Cu₅Zn₂O₈ (Immm, orthorhombic)
functional: DFT (r2SCAN)
cell volume per atom: 12.4 Å^3/atom

NaMgF3 (Pm-3m)
functional: hybrid DFT (HSE06)
calculated band gap: 8.35 eV

NaMgBi (P6̄2m, hexagonal)
functional: DFT (r2SCAN)
net spin moment: 0.00 μ_B/atom

MnTiO₄ (I4₁md, tetragonal)
functional: DFT-PBE
calculated Eg (direct): 0.77 eV

TaVW₂B₆ (Amm2, orthorhombic)
functional: DFT (r2SCAN)
cell volume per atom: 9.2 Å^3/atom

Sn2P2Se6 (P21/c)
functional: DFT (r2SCAN)
cell volume per atom: 27.0 Å^3/atom
expt.: volume 25.25 Å³/atom (diffraction)

CuSbSCl₂ (Cmcm, orthorhombic)
functional: HSE06+D3
calculated Eg (direct): 1.49 eV
ρ_calc: 4.68 g/cm^3
energy above the lowest-energy combination of other phases: 38 meV/atom

MoCrReB₆ (P3m1, trigonal)
functional: DFT (r2SCAN)
formation energy from the elements: -0.40 eV per atom

CsFeTiO₄ (Pmma, orthorhombic)
functional: r2SCAN+U
maximum atomic magnetic moment μ_max: 3.65 Bohr magnetons
volume magnetization μ0M: 0.00 T
energy gain of the FM state over the most stable alternative spin configuration: -256 meV per magnetic atom

SrThF₆ (P4₂/m, tetragonal), non-spin-polarized
functional: r2SCAN+rVV10
ρ_calc: 5.74 g/cm^3
E_coh: 6.09 eV per atom

ordered Cs₀.₅Li₀.₅Ge (Fd3̄m, cubic)
functional: DFT (r2SCAN)
cell volume per atom: 31.3 Å^3/atom

BaMgZr₂S₆ (P3̄1m, trigonal)
functional: hybrid DFT (HSE06)
calculated Eg (direct): 2.83 eV

Ca2CoO4 (Cmce)
functional: r2SCAN+U
ρ_calc: 4.26 g/cm^3
energy above the lowest-energy combination of other phases: 50 meV/atom

Y₅Ni₂Bi (I4/mcm, tetragonal)
functional: DFT (r2SCAN)
formation energy from the elements: -0.48 eV per atom

antiperovskite K₃AuO
functional: r2SCAN+rVV10
ρ_calc: 3.95 g/cm^3
energy above the lowest-energy combination of other phases: 31 meV/atom
E_coh: 2.69 eV per atom

KCuCl₃ (C2/m, monoclinic)
functional: hybrid DFT (HSE06)
calculated band gap: 2.49 eV

YPtIn₂ (Cmcm, orthorhombic), compare: elements
functional: DFT-PBEsol
PBEsol equilibrium volume: 21.45 Å^3/atom
PBEsol formation enthalpy ΔHf at 0 K: -0.798 eV per atom

Na₂TaNbO₆ (R3, rhombohedral)
functional: PBEsol, quasi-harmonic to first order
PBEsol coefficient of linear thermal expansion (CLTE) at 300 K, averaged over the three axes: 15.3 ppm/°C
mode-averaged Grüneisen parameter at 300 K calculated with the PBEsol functional: 1.28
PBEsol thermal pressure coefficient at 300 K: 3.19 MPa/K
(1/a)(da/dT) at 300 K from PBEsol: 7.8 ppm/°C
PBEsol linear thermal expansion coefficient along the b axis at 300 K: 7.8 ppm/°C
PBEsol linear thermal expansion coefficient along the c axis at 300 K: 30.3 ppm/°C

delafossite CuRhO₂, temperature: 300, doping: 21
functional: a constant relaxation time in r2SCAN
thermoelectric power for 10²¹ electrons/cm³ at 300 K assuming a constant relaxation time: -61 uV/K
thermoelectric power for 10²¹ holes/cm³ at 300 K assuming a constant relaxation time: 148 uV/K

Y2Co9Ni6Cu2 (C2/m)
functional: DFT (r2SCAN)
maximum atomic magnetic moment μ_max: 1.92 Bohr magnetons
volume magnetization μ0M: 0.88 T
magnitude of the spin polarization at the Fermi level: 59 %
energy gain of the FM state over the most stable alternative spin configuration: 344 meV per magnetic atom

Na₂ZnSe₂ (Ibam, orthorhombic)
functional: DFT-PBEsol
ρ_calc: 3.83 g/cm^3

TlAu₄I₅ (P4̄2₁m, tetragonal)
functional: r2SCAN+rVV10
net spin moment: 0.00 μ_B/atom

BiPtOsO₆ (P312, trigonal)
functional: DFT (r2SCAN)
net spin moment: 0.00 μ_B/atom

LuZrIrZn (P4/nmm, tetragonal)
functional: DFT (r2SCAN)
shear modulus of elasticity: 44 GPa
Young's modulus of elasticity: 117 GPa